Calculated properties

DFT-HSE06 predicts that Cd2SiO4 (Pnma) (remark: without LO-TO splitting) has a top zone-centre optical mode of 993 cm-1.
r2SCANh gives 1:2 ordered perovskite barium calcium niobate (remark: without LO-TO splitting) a top zone-centre optical mode of 833 cm-1. When it is measured, the highest zone-centre phonon is 820.5 cm⁻¹ (powder, 295 K, Raman).
r2SCANh predicts that Sr4As2O (I4/mmm, no. 139) (remark: without LO-TO splitting) has a top zone-centre optical mode of 360 cm-1.
DFT-HSE06 gives Ba3Mo2O9 (C2/c, no. 15) (remark: without LO-TO splitting) a top zone-centre optical mode of 891 cm-1.
r2SCANh gives HfB2O5 (P21/c, no. 14) (remark: without LO-TO splitting) a top zone-centre optical mode of 1171 cm-1.
r2SCAN+U gives Ca2Ni(OH)6 (P21/c, no. 14) (remark: without LO-TO splitting) a top zone-centre optical mode of 3734 cm-1.
r2SCAN+U gives CsBaCoF6 (F-43m, no. 216) (remark: without LO-TO splitting) a top zone-centre optical mode of 566 cm-1.
r2SCAN+U predicts that TaWO5 (C2/c) (remark: without LO-TO splitting) has a top zone-centre optical mode of 956 cm-1.
DFT-r2SCAN predicts that ScGa3N4 (Cm, no. 8) (remark: without LO-TO splitting) has a top zone-centre optical mode of 700 cm-1.
r2SCANh gives wolframite-type scandium tantalate (P2/c, no. 13) (remark: without LO-TO splitting) a top zone-centre optical mode of 843 cm-1.
HSEsol predicts that Ag2CuTaTe4 (P-42m) (remark: without LO-TO splitting) has a top zone-centre optical mode of 218 cm-1.
r2SCANh predicts that Sr4Nb2O9 (P63/m) (remark: without LO-TO splitting) has a top zone-centre optical mode of 819 cm-1.
PBE0 gives Ba2HfO4 (I4/mmm, no. 139) (remark: without LO-TO splitting) a top zone-centre optical mode of 551 cm-1.
r2SCAN+U predicts that Na2FeAlSi4O12 (C2) (remark: without LO-TO splitting) has a top zone-centre optical mode of 1063 cm-1.
r2SCANh predicts that SrO2 (strontium peroxide) (I4/mmm, no. 139) (remark: without LO-TO splitting) has a top zone-centre optical mode of 958 cm-1. In experiments on SrO2 (I4/mmm), the highest zone-centre phonon is 865 cm⁻¹ (powder, Raman).
DFT-HSE06 gives BaAg2GeS4 (I-42m, no. 121) (remark: without LO-TO splitting) a top zone-centre optical mode of 398 cm-1.
r2SCANh gives SrZn2O3 (Immm) (remark: without LO-TO splitting) a top zone-centre optical mode of 596 cm-1.
B3LYP gives Zn2SiS4 (I-4, no. 82) (remark: without LO-TO splitting) a top zone-centre optical mode of 510 cm-1.
DFT-r2SCAN gives CaMg3(CO3)4 (R-3) (remark: without LO-TO splitting) a top zone-centre optical mode of 1463 cm-1.
r2SCANh predicts that BiGaO3 (R3c, no. 161) (remark: without LO-TO splitting) has a top zone-centre optical mode of 711 cm-1.
r2SCANh gives Cu2HgSiSeS3 (Cm, no. 8) (remark: without LO-TO splitting) a top zone-centre optical mode of 505 cm-1.
r2SCANh gives Bi2MoO6 (Pca21) (remark: without LO-TO splitting) a top zone-centre optical mode of 973 cm-1. When Bi2MoO6 (Pca21) is measured, the highest zone-centre phonon is 853 cm⁻¹ (gamma, powder, Raman).
r2SCANh gives Zn2SnSiAs4 (I-4, no. 82) (remark: without LO-TO splitting) a top zone-centre optical mode of 385 cm-1.
r2SCANh gives alpha-RbN3 (I4/mcm) (remark: without LO-TO splitting) a top zone-centre optical mode of 2127 cm-1. Experiment gives it a highest zone-centre phonon of 2008 cm⁻¹ (infrared).